Computed values

| Crystal | Symmetry | Case | Method | Remark | Result | expt. |
|---|---|---|---|---|---|---|
| (110) tetragonal FeNiZnSn surface | P4mm | 4.3 Å film | DFT-PBE | - | mean nearest-neighbour (NN) spacing 2.484 Å; film thickness (nucleus to nucleus) 3.247 Å; min. internuclear distance 2.440 Å | - |
| La3In | Fm-3m | - | DFT-PBE | - | ΔE_f -0.2 eV per atom | - |
| YInGeSiO7 | P1 | - | DFT-PBE | - | ρ 4.705 g/cm^3; mean nearest-neighbour (NN) spacing 1.788 Å; lattice parameter a 4.865 Å; lattice parameter b 5.619 Å; lattice parameter c 5.688 Å; average distance d_avg from Y to the 6 nearest atoms 2.291 Å | - |
| ZrTiPt2Si2 | Pmn21 | Sn substituting for Si (next to 4 Pt, 3 Ti and 2 Zr), 1 in 8 | SCAN | doubtful: it includes the strain energy of another functional's geometry | ΔE_sub 1.8 eV | - |
| NiFe | - | (110) thin film, about 9 Å thick ({100} on the underlying cubic axes), with Cu for the outermost Fe | optB86b-vdW | - | near-Fermi-level density of states (DOS, window half-width ≈ 0.2 eV) 0.888 states/eV per atom; spin polarization near the Fermi level -57.03 %; max. atomic spin moment m_s 2.732 μ_B | - |
| β-MoTe2 | - | - | PET-MAD-S 1.6 (machine-learned potential) | doubtful: it includes the strain energy of another functional's geometry | ΔE_f -0.3 eV per atom | formation enthalpy = -84 kJ/mol, or -0.2902 eV/atom (powder, 298.15 K, quoted from O'Hare and Hope) |
| trigonal In2GaN3 | P3m1 | - | DFT (LDA) | - | calculated HOMO-LUMO gap 0.137 eV | - |
| monoclinic NbWS3Se | C2/m | isolated sheet, 1 layer | PBE+D3(BJ) | - | ΔE_f -0.8 eV per atom | - |
| (001) tetragonal WSi2 surface | - | 7.8 Å film | AM05 | - | vacuum work function 4.5 eV | WSi2 (I4/mmm): work function = 4.62 eV |
| (100) orthorhombic SiO2 surface | Pna2_1 | 10.2 Å film | RPBE | - | valence band maximum below the vacuum level 6.8 eV | SiO2 (amorphous): ionisation energy = 9.4 eV |
| rhombohedral V3BiSb | R-3m | - | DFT (LDA) | - | mean atomic volume 17 A^3/atom | - |
| orthorhombic Ta2W2GeSi7 | Imm2 | neutral silicon-site vacancy (VSi) (site 2 of 7), 24-atom cell, from the pure elements | PET-OMat-S (machine-learned potential) | - | formation energy 2.6 eV | - |
| (010) orthorhombic ZrTiSi4 surface | Amm2 | 7.2 Å film | DFT-r2SCAN | - | calculated band-gap energy 0.0 eV | - |
| trigonal Ge2SbGaTe5 | P3m1 | silicon dopant on an antimony site (SiSb), 1 in 4 | rev-vdW-DF2 | - | near-Fermi-level density of states (DOS, window half-width ≈ 0.4 eV) 0.353 states/eV per atom | - |
| orthorhombic SnGeO4 | Cmmm | - | HSE06@PBE | - | calculated max. energy gap near E_F 2.434 eV; calculated HOMO-LUMO gap 2.434 eV | - |
| Al2SeS | R3m | sheet, 4 layers | r2SCAN+D3(BJ) | doubtful | valence band maximum below the vacuum level 5.9 eV | - |
| (11-20) rhombohedral ScTaC2 surface | R-3m | 4.8 Å film | DFT-PBEsol | - | mean nearest-neighbour (NN) spacing 2.156 Å; film thickness (nucleus to nucleus) 3.151 Å; min. internuclear distance 2.106 Å | - |
| rock-salt NbC | Fm-3m | nitrogen dopant on a carbon site (NC), 6.25% N | DFT-PBEsol | - | near-Fermi-level density of states (DOS, window half-width ≈ 0.4 eV) 0.354 states/eV per atom | - |
| antifluorite Be2B | - | - | DFT-r2SCAN | - | calculated band-gap energy 0.0 eV | - |
| (100) Cu2Sb-type Fe2As surface | - | 5.5 Å film | DFT-r2SCAN | - | near-Fermi-level density of states (DOS, window half-width ≈ 0.2 eV) 0.534 states/eV per atom; spin polarization near the Fermi level -27.30 %; max. atomic spin moment m_s 2.865 μ_B | - |
| L12 TiRh3 | - | neutral rhodium-on-titanium antisite defect (RhTi), 32-atom cell, Ti-rich | PET-OMat-S (machine-learned potential) | - | formation energy 3.6 eV | - |
| rhombohedral NiAg | R-3m | zinc dopant on a silver site (ZnAg), 1 in 16 | DFT-PBE | doubtful | near-Fermi-level density of states (DOS, window half-width ≈ 0.4 eV) 1.028 states/eV per atom; spin polarization near the Fermi level -17.78 %; total spin magnetic moment of the cell 2.05 μ_B | - |
| Ga2AlAs3 | - | (11-20) thin film, about 8 Å thick ({110} on the underlying cubic axes) | DFT (LDA) | - | valence band maximum below the vacuum level 5.3 eV | - |
| (110) tetragonal CuAsN2 surface | I-42d | 4.8 Å film | DFT (LDA) | - | mean nearest-neighbour (NN) spacing 1.830 Å; film thickness (nucleus to nucleus) 3.565 Å; min. internuclear distance 1.812 Å | - |